{"formula": "Cd4S2SeTe", "sg": "#156", "case": "ordered, space group P3m1, 10% unlike pairs", "xc": "MACE-MPA-0 (machine-learned potential)", "total energy minus that of the P3m1 configuration in which 40% of pairs are unlike [meV per atom]": -2.363}
{"formula": "AgAlTe2", "sg": "Pm", "xc": "DFT-PBEsol", "volume per atom [A^3/atom]": 27, "experimental value": "AgAlTe2 (I-42d): volume = 29.31 Å³/atom (diffraction)"}
{"formula": "Au4CuIn2Sn", "sg": "Pmm2", "xc": "DFT (LDA)", "average DOS within approximately ±0.2 eV of the Fermi level [states/eV per atom]": 0.344}
{"formula": "AgBiLi2", "sg": "#221", "xc": "PET-OMAD-S (machine-learned potential)", "GH [GPa]": 10.95, "E_Hill [GPa]": 30.24, "max. Γ phonon freq. (computed cell) [cm-1]": 318.1, "energy relative to the Fm-3m ordering [meV per atom]": 53.57, "ν (Hill average)": 0.381}
{"formula": "Sn2STe", "sg": "P4/mmm", "case": "on the lattice of Ge2STe", "xc": "DFT-r2SCAN", "mean distance to the closest neighbouring atom [Å]": 2.862, "average Sn-site bond length (6 nearest neighbors) [Å]": 2.863}
{"formula": "ordered Si0.5Ge0.5", "sg": "#44", "case": "(001) biaxial strain, ε = +1%", "xc": "Tersoff (force field)", "lowest ω_opt(Γ) (< 0 if imaginary) [cm-1]": 115.0}
{"formula": "NiPtSi", "sg": "#38", "xc": "DFT-PBEsol", "calculated bandgap [eV]": 0.0, "experimental value": "NiPtSi (P-62m): band gap = 0 eV (metallic, no gap)"}
{"formula": "2H-niobium(IV) sulfide", "case": "P = 6 GPa", "xc": "GFN1-xTB (tight binding)", "average DOS within approximately ±0.2 eV of the Fermi level [states/eV per atom]": 1.306}